{"compound": "PtCdPb", "space_group": "P4/nmm, #129", "system": "(100)-oriented surface, d_slab = 7.1 Å", "method": "GGA-PBE", "calculated band gap Eg [eV]": 0.00}
{"compound": "W3Ag", "space_group": "Cmmm", "method": "r2SCAN+rVV10", "calculated band gap Eg [eV]": 0.00}
{"compound": "BiCuSeO", "space_group": "P4/nmm", "method": "TPSS", "calculated band gap Eg [eV]": 0.30, "experiment": "band gap = 0.82 eV (powder, infrared diffuse reflectance)"}
{"compound": "Li₂PtH₄", "space_group": "I4/mmm, #139", "method": "HSE06@PBE", "calculated band gap Eg [eV]": 2.93}
{"compound": "ordered InP₀.₅As₀.₅", "space_group": "I-42d, #122", "system": "(110)-oriented surface, d_slab = 4.2 Å", "method": "HSE06@PBE", "calculated band gap Eg [eV]": 2.23}
{"compound": "Ni₂Cu₃", "space_group": "C2/m, #12", "system": "(100)-oriented surface, d_slab = 7.2 Å", "method": "GGA-PBEsol", "calculated band gap Eg [eV]": 0.00}
{"compound": "ordered Ge₀.₂₅Si₀.₇₅", "space_group": "C2/m, #12", "method": "GGA-PBE", "calculated band gap Eg [eV]": 0.52}
{"compound": "arsenic", "space_group": "Cmce, #64", "system": "ultrathin sheet, 2-layer slab", "method": "LDA (VWN)", "remark": "doubtful: the gap is so narrow that the bands may be crossed or inverted", "calculated band gap Eg [eV]": 0.03, "experiment": "bulk As (orthorhombic, Cmce): band gap = 0.3 eV (approximate, electrical gap, conductivity vs temperature)"}
{"compound": "ordered Zr₀.₅Ti₀.₅O₂", "space_group": "C2/m, #12", "system": "(100)-oriented surface, d_slab = 6.1 Å", "method": "LDA", "calculated band gap Eg [eV]": 3.54, "experiment": "bulk Zr0.5Ti0.5O2 (alloy, Pbcn): band gap = 3.65 eV (diffuse reflectance at room temperature)"}
{"compound": "hcp Hf", "space_group": "P63/mmc", "system": "(0001) surface, 12.6 Å film", "method": "GGA-PBEsol", "calculated band gap Eg [eV]": 0.00, "experiment": "bulk Hf (P63/mmc): band gap = 0 eV (a metal, no gap)"}
{"compound": "Lu₂Pd₂Pb", "space_group": "P4/mbm, #127", "system": "(100)-oriented surface, d_slab = 11.5 Å", "method": "r²SCAN", "calculated band gap Eg [eV]": 0.00}
{"compound": "MgSn2O3", "space_group": "Cmme", "system": "sheet, 2 layers", "method": "PBE+D3(BJ)", "calculated band gap Eg [eV]": 0.54}
{"compound": "2H-tin disulfide", "space_group": "P-3m1, #164", "system": "ultrathin sheet, 3-layer slab", "method": "PBE0@PBE", "calculated band gap Eg [eV]": 2.96, "experiment": "SnS2 (P-3m1): band gap = 2.27 eV (monolayer)"}
{"compound": "3R-WS2", "space_group": "R3m", "system": "sheet, 1 layer", "method": "r²SCAN", "calculated band gap Eg [eV]": 2.05, "experiment": "WS2 (R3m): optical gap = 2.02 eV (film, 1 layer, photoluminescence band centre)"}
{"compound": "Na₂TiWO₆", "space_group": "R3, #146", "method": "GW (G0W0 from PBEsol)", "calculated band gap Eg [eV]": 3.72}
{"compound": "LiBiCl₄", "space_group": "C2/m, #12", "system": "ultrathin sheet, 2-layer slab", "method": "HSE06@PBE", "calculated band gap Eg [eV]": 3.80}
{"compound": "Nb2AsP", "space_group": "Pc", "method": "HSEsol", "calculated band gap Eg [eV]": 0.00}
{"compound": "marcasite-type FeP2", "space_group": "Pnnm", "method": "HSEsol", "calculated band gap Eg [eV]": 1.62, "experiment": "band gap = 0.4 eV (C18)"}
{"compound": "rocksalt sodium chloride", "space_group": "Fm-3m, #225", "method": "GW (G0W0 from PBEsol)", "calculated band gap Eg [eV]": 7.99, "experiment": "optical gap = 7.9 eV (lowest absorption peak)"}
{"compound": "Ba₂CdAs₂", "space_group": "Cmc2₁, #36", "system": "(100)-oriented surface, d_slab = 6.8 Å", "method": "HSE06@PBE", "calculated band gap Eg [eV]": 1.25}
{"compound": "SnGe₂SeTe₂", "space_group": "Cm, #8", "system": "(010)-oriented surface, d_slab = 4.2 Å", "method": "PW91", "calculated band gap Eg [eV]": 0.50}
{"compound": "vacancy-ordered double perovskite Rb2SnBr6", "space_group": "Fm-3m", "method": "HSE06", "calculated band gap Eg [eV]": 2.33}
{"compound": "titanium aluminide", "system": "slab cut parallel to the (110) plane, ~8 Å thick ({100} of the parent cubic lattice), outermost Al replaced by Hg", "method": "LDA", "calculated band gap Eg [eV]": 0.00}
{"compound": "ordered GaSe₀.₅S₀.₅", "system": "ultrathin sheet", "method": "HSE06", "calculated band gap Eg [eV]": 2.72}